First-principles data

Hf₂Ti₃NbN₆ (space group C2/m) was studied in DFT (r2SCAN), where its average volume per atom equals 10 Å3/atom.
HgSnSTe (space group P4/mmm) (at 4 GPa) was studied in DFT (r2SCAN), where its average volume per atom equals 25 Å3/atom.
Re4S3Se4Te (space group Pm) was studied in rev-vdW-DF2, where its average volume per atom equals 20 Å3/atom.
Within optB88-vdW, TaNb₄N₅ (space group C2/m) (external pressure of 15 GPa) is found to have an average volume per atom of 10 Å3/atom.
wurtzite InN (space group P63mc) was studied in DFT (r2SCAN), where its average volume per atom equals 16 Å3/atom. In experiments on it, the volume is 15.39 Å³/atom (diffraction).
Si₂SnGe (space group P31m) (under biaxial strain of -1% in the (0001) plane) was studied in DFT-PBEsol, where its average volume per atom equals 24 Å3/atom.
Within DFT-PBEsol, Li₃Nb₂Ir₃B (space group R3m) is found to have an average volume per atom of 13 Å3/atom.
Sr₂SnTiO₆ (space group I4/m) was studied in MACE-MPA-0 (machine-learned potential), where its average volume per atom equals 13 Å3/atom.